Compound	Space group	System	experiment	Method	Remark	Result
FeSbS	P21/c	-	-	HSE06 hybrid DFT	-	calculated band gap Eg 1.37 eV
Ca3In3CdPb	No. 166	-	-	RPBE	-	N(E) within ~0.2 eV of EF 0.576 states/eV per atom
NaCdP	No. 186	-	-	DFT (PBEsol)	without LO-TO splitting	ω_max(Γ) 278 cm⁻¹
In3Ga3As5Sb	No. 8	-	-	PET-MAD-S 1.6 (machine-learned potential)	-	G_Hill 30.73 GPa; Young's modulus E in the Hill approximation 77.91 GPa; νH 0.268; empirically predicted hardness HV 4.640 GPa; longitudinal sound speed in the polycrystalline material 4.203 km s⁻¹; transverse elastic wave velocity in the polycrystal 2.367 km s⁻¹
Ga3AlO6	No. 8	ε_[001] = -1.5%, uniaxial	-	DFT (PBEsol)	-	conduction-band effective mass 0.27 m₀
Li2CoMn3O8	No. 160	(0001) plane strained biaxially by +1%, remaining dimensions unchanged	-	BLYP+U	-	calculated band gap Eg 1.03 eV
2H-SiGe	-	ε_[1-100] = +1%, uniaxial	-	PW91	-	calculated smallest direct gap 0.246 eV
PbGe3	No. 8	-	-	DFT (PBEsol)	-	mass density 6.583 g/cm^3; mean NN distance 2.536 Å; unit-cell edge length a 13.98 Å; lattice parameter b 4.156 Å; c 12.22 Å; β (conventional cell) 115.0 °
BaHfTi2O7	No. 74	pressurized to 4 GPa	-	DFT (PBEsol)	-	conduction-band effective mass 0.96 m₀
VWSi4	Cmmm	-0.5% uniaxial strain along [100]	-	DFT (PBEsol)	-	N(E) within ~0.2 eV of EF 0.325 states/eV per atom; strain energy 0.472 meV atom⁻¹; σ_uniaxial (tensile > 0) -2.230 GPa
LaNbO4	No. 13	fixed YNbO4 cell	LaNbO4 (C2/c): optical gap = 4.35 eV (from a fit that allows for excitons, at an unstated temperature, by diffuse reflectance, on a powder)	DFT (PBEsol)	-	calculated band gap Eg 3.47 eV
Co3Ni2Si10	No. 12	+6.75% [100]/[010] shear strain	-	MACE-MPA-0 (machine-learned potential)	-	strain energy 9.302 meV atom⁻¹; shear stress component 3.395 GPa